Formula; Space group; System; Functional; Remark; Result; observed
zirconium nitride bromide; Pmmn; under biaxial strain of +0.8% in the (001) plane; DFT (LDA); -; theoretical band gap 1.64 eV; -
Zn3InScO6; R3m; -; DFT-PBE; -; mean electron effective mass 0.22 m_e; -
BaSrOSe; P4/mmm; -; MACE-MPA-0+D3(BJ) (machine-learned potential); -; "elastic constant C44 20.93 GPa; Poisson's ratio (Hill average) 0.244; longitudinal speed of sound in a polycrystal 4.209 km/s; transverse speed of sound in a polycrystal 2.450 km/s; elastic Debye temperature 270.6 K"; -
KBr; Fm-3m; on the lattice of KI; DFT-PBEsol; -; "mean distance to the nearest neighbour 3.503 Å; mean distance from the Br site to its 6 nearest neighbours 3.503 Å"; -
silicon(IV) iodide; P-43m; -; rev-vdW-DF2; without LO-TO splitting; highest zone-center phonon frequency 368 cm-1; -
NbCo2Al intermetallic; P4/mmm; -; DFT-PBE; without LO-TO splitting; highest zone-center phonon frequency 336 cm-1; -
PdNi3 intermetallic; R-3m; -; EAM (force field); -; lowest optical phonon at the zone centre (negative if imaginary) 72.77 cm⁻¹; -
CoCu intermetallic; Pmm2; under biaxial strain of +1.5% in the (001) plane; DFT-PBEsol; -; net magnetic moment 0.79 μB/atom; -
MnCoPd3Ni3 intermetallic; P-4m2; under biaxial strain of +1.5% in the (100) plane; PET-OMat-S (machine-learned potential); -; "energy relative to the unstrained cell 2.843 meV/atom; mean in-plane stress, positive in tension 2.252 GPa"; -
GeSi3C3Sn; Pm; +0.75% uniaxial strain parallel to [001]; DFT (LDA); -; "density of states within about 0.4 eV of the Fermi level 0.100 states/eV per atom; energy relative to the unstrained cell 0.654 meV/atom; uniaxial stress, positive in tension 2.040 GPa"; -
BaSrHfZrO6; P4/nmm; -; SevenNet-l3i5 (machine-learned potential); -; volume 14.8 Å³/atom; -
Mg2TiGeO6; R3; -0.8% uniaxial strain along [0001]; DFT-PBEsol; -; mean transverse strain 0.156 %; -
InGaS2; -; sheet; DFT-PBE; doubtful; electron affinity 4.13 eV; -
Zn5C2Te; P-62m; under biaxial strain of -3% in the (0001) plane, other dimensions fixed; DFT-PBE; -; mean in-plane stress, positive in tension -5.338 GPa; -
germanium(II) sulfide; P63mc; -; rev-vdW-DF2; -; volume 22.3 Å³/atom; GeS (Pnma): volume 20.48 Å³/atom (diffraction)
ordered Ir2Si0.5Ge0.5; P-6m2; -; DFT-PBEsol; -; formation energy -0.18 eV/atom; -
lanthanum scandium oxide; P3m1; -; DFT-PBEsol; -; "density 5.681 g/cm³; mean distance to the nearest neighbour 2.180 Å; lattice constant a 3.680 Å; lattice constant c 5.780 Å; mean distance from the Sc site to its 4 nearest neighbours 2.098 Å"; LaScO3 (perovskite, Pnma): density 5.786 g/cm³ (from unit-cell volume)
1T-SnSe2; P-3m1; -; SevenNet-l3i5+D3(BJ) (machine-learned potential); -; volume 26.2 Å³/atom; volume 25.64 Å³/atom (diffraction)
VW3 intermetallic; Cmmm; under biaxial strain of +0.8% in the (010) plane; DFT-r2SCAN; -; volume 15.4 Å³/atom; -
strontium yttrium silicide (SrY2Si2); P4mm; +1% uniaxial strain parallel to [001]; DFT-PBE; -; "energy relative to the unstrained cell 0.146 meV/atom; uniaxial stress, positive in tension 0.169 GPa"; -
CuSe2O5; C2/c; -; r²SCAN+D3(BJ); not the ground state; volume 13.5 Å³/atom; volume 13.97 Å³/atom (292 K, diffraction)
HSnPO3; -; sheet; LAK; -; electron affinity 1.78 eV; -
scandium indium nitride (Sc5InN6); P2/m; +2% uniaxial strain parallel to [010]; DFT-PBE; -; "hole mass (harmonic mean over directions) 0.445 m_e; energy relative to the unstrained cell 4.952 meV/atom; uniaxial stress, positive in tension 6.660 GPa"; -
ordered In0.25Al0.75N; Pm; -; DFT-PBEsol; -; hole mass (harmonic mean over directions) 0.695 m_e; -